{"compound": "pyrite-type magnesium peroxide", "system": "Mg-site Li (Li_Mg), site fraction 1/16", "measured": "MgO2 (Pa-3): optical gap 4.41 eV (nanostructure, UV-Vis absorption)", "method": "HSE06", "calculated widest gap near the Fermi level [eV]": 5.652, "calculated gap between filled and empty levels [eV]": 0.291, "net spin moment of the cell [μB]": 1, "largest spin moment on one atom [μB]": 0.092}
{"compound": "Al2CuNi2Ti", "space_group": "Amm2, orthorhombic", "method": "PBEsol", "bulk modulus [GPa]": 160}
{"compound": "ScNiGa2", "space_group": "Cmcm", "system": "(001) surface, 9.6 Å film", "method": "HSE06", "calculated band gap [eV]": 0.0}
{"compound": "Sc2Y", "space_group": "P-3m1, trigonal", "system": "Y-site Zr (Zr_Y), site fraction 1/9", "method": "PET-MAD-S 1.6 (machine-learned potential)", "substitution energy [eV]": 0.0}
{"compound": "Zn2LaAs2", "system": "film, in (10-11) orientation,, ~10 Å thick, indexed on the ordered crystal's axes, outermost Zn replaced by Li", "method": "r2SCAN", "density of states within about 0.2 eV of the Fermi level [states/eV per atom]": 0.196}
{"compound": "(100)-oriented Tl2HSBr surface", "space_group": "P21/m, monoclinic", "system": "t_film = 18.0 Å", "method": "r2SCAN", "distance between the film's outermost nuclei [Å]": 17.42, "shortest distance between two atoms [Å]": 1.346}
{"compound": "Mg3Ba", "space_group": "P63/mmc, hexagonal", "method": "PBEsol", "volume [Å³/atom]": 32}
{"compound": "MnZnSiO5", "space_group": "P-1, triclinic", "system": "Mn-site Fe (Fe_Mn) (site 1 of 2), site fraction 1/4", "method": "r2SCAN+rVV10", "remark": "not the ground state", "net spin moment of the cell [μB]": 13, "largest spin moment on one atom [μB]": 3.195}
{"compound": "Al2CoMnAg4S8", "space_group": "C2, monoclinic", "method": "HSE06", "calculated band gap [eV]": 0.0}
{"compound": "Cu2ScYO4", "space_group": "P-3m1, trigonal", "method": "LDA", "electron effective mass [m_e]": 0.95}
{"compound": "InZnAg", "space_group": "P3m1, trigonal", "system": "In-site Cd (Cd_In), site fraction 1/9", "method": "v2-sregTM", "remark": "doubtful", "density of states within about 0.4 eV of the Fermi level [states/eV per atom]": 0.305}
{"compound": "(100)-oriented GaZn2NO2 surface", "space_group": "Cmc21, orthorhombic", "system": "t_film = 4.8 Å", "method": "HSE06", "mean distance to the nearest neighbour [Å]": 1.900, "distance between the film's outermost nuclei [Å]": 3.022, "shortest distance between two atoms [Å]": 1.889}
{"compound": "MgPb2SnS4", "space_group": "P-1", "system": "Zn substituting for Mg, 1 in 4", "method": "r2SCAN", "remark": "doubtful: the cells may differ in a second way, such as a distortion that only some of them made, so their differences needn't come from the stated change", "lattice constant a [Å]": 4.217, "lattice constant b [Å]": 7.021, "lattice constant c [Å]": 7.250, "change in volume per atom [%]": 4.293}
{"compound": "Au4AgBa2Sb3", "space_group": "C222, orthorhombic", "system": "Au-site Zn (Zn_Au) (site 3 of 3), site fraction 1/12", "method": "HSE06", "substitution energy [eV]": 0.4}
{"compound": "Sn2MgCaO6", "space_group": "R3, rhombohedral", "method": "r2SCAN0", "remark": "doubtful: it includes the strain energy of another functional's geometry", "energy of mixing from CaSnO3 and MgSnO3 in the R-3 structure [meV/atom]": 16.90}
{"compound": "MgNiO3", "space_group": "R-3", "method": "r2SCAN", "bulk modulus [GPa]": 190}